Calculated properties

FePbF6 [R-3, no. 148], constrained to the FeSnF6 lattice
functional: LDA+U
average DOS within approximately ±0.2 eV of the Fermi level: 0.233 states/eV per atom
spin polarisation in the vicinity of the Fermi level: -46.04 %
maximum local spin moment: 4.214 Bohr magnetons

LaRuIn5 [P4/mmm]
functional: HISS+SOC
V/N: 23.8 A^3/atom

Ca3Zn3BiAs2H3 [R3, no. 146], constrained to the Ca3Zn3BiSb2H3 lattice
functional: GGA-PBEsol
remark: doubtful
ε_∞ (isotropic average): 13.00
n_avg (long-wavelength limit, mean over directions): 3.606

cubic zinc monosulfide, +2% (110) biaxial strain, out-of-plane dimension fixed
functional: GW (G₀W₀@HSE06)
calculated minimum direct energy gap: 3.644 eV
expt.: unstrained ZnS (sphalerite, F-43m): band gap = 3.54 eV (298 K)

Ta2NiIrPt2Zn2 [C222], +1.6% biaxial strain in the (001) plane, other dimensions held
functional: r2SCAN+rVV10
calculated energy band gap: 0.00 eV

rhombohedral CaC6
functional: HSE
calculated energy band gap: 0.00 eV
expt.: band gap = 0 eV (a metal, no gap)

Y3IrPd2Al3 [P-62m, no. 189]
functional: GGA-PBEsol
second-order elastic constant C33: 143.7 GPa
second-order elastic constant C44: 46.79 GPa
ν_H: 0.366
longitudinal acoustic velocity (polycrystalline average): 4.575 km/s
v_t (polycrystal): 2.101 km/s
Debye temperature from elastic constants: 263.1 K

TiTaAl6 [P4/mmm, no. 123]
functional: r²SCAN
V/N: 15.6 A^3/atom

kesterite-type Ag2ZnGeS4
functional: PET-OMat-S (machine-learned potential)
ΔE_f: -0.40 eV atom⁻¹
expt.: Ag2ZnGeS4 (phase not stated): formation enthalpy = -449.2 kJ/mol (298 K)

In5AlSb6 [Pmm2, no. 25]
functional: PET-OMAD-S (machine-learned potential)
bulk modulus B: 42 GPa

famatinite-type Cu3SbSe4
functional: vdW-DF2
ΔE_f: -0.22 eV atom⁻¹
expt.: formation enthalpy = -178.6 kJ/mol (powder, 298 K, EMF)

CaRu2GeP [I4mm, no. 107]
functional: GGA-PBEsol
second-order elastic constant C33: 168.8 GPa
second-order elastic constant C44: 64.48 GPa
intraband plasma frequency ω_p (isotropic average): 3.895 eV
basal-plane Drude plasma energy ħω_p: 3.675 eV
ω_p ∥ c: 4.300 eV
directionally averaged resistivity–mean free path product: 14.72 10⁻¹⁶ Ω m²

SrAu [R-3m, no. 166]
functional: HSE
second-order elastic constant C13: 9.76 GPa
second-order elastic constant C33: 22.54 GPa
second-order elastic constant C44: 6.33 GPa
ν_H: 0.341
longitudinal acoustic velocity (polycrystalline average): 2.361 km/s
v_t (polycrystal): 1.161 km/s

Fe3N2 [I4/mmm, no. 139], +1.5% strain along [100], no Poisson relaxation
functional: rev-vdW-DF2
remark: not the ground state
magnetic moment per atom: 0.00 Bohr magnetons per atom

Zr3AgZn2 [P4mm, no. 99]
functional: r²SCAN
average DOS within approximately ±0.2 eV of the Fermi level: 0.561 states/eV per atom
intraband plasma frequency ω_p (isotropic average): 3.244 eV
basal-plane Drude plasma energy ħω_p: 3.421 eV
ω_p ∥ c: 2.858 eV
directionally averaged resistivity–mean free path product: 21.59 10⁻¹⁶ Ω m²
ab-plane ρ × λ: 18.71 10⁻¹⁶ Ω m²

YInSc2Te2 [P4mm, no. 99], +1.6% biaxial strain parallel to (001)
functional: GGA-PBEsol
remark: without LO-TO splitting
ω_max(Γ): 255 cm^-1